Calculated properties

crystal & symmetry & method & aggregate compressional wave velocity V_P [km s⁻¹] & transverse sound velocity v_t of the polycrystalline aggregate [km s⁻¹] & Debye temperature derived from elastic moduli [K] & experimental value \\
\hline
cubic Ag & Fm-3m, cubic & PET-MAD-S 1.6 (machine-learned potential) & 3.477 & 1.712 & 220.6 & longitudinal speed of sound 3.7 km/s (isotropic material), transverse speed of sound 1.61 km/s (polycrystal, 295 K), Debye temperature 215 K (fcc) \\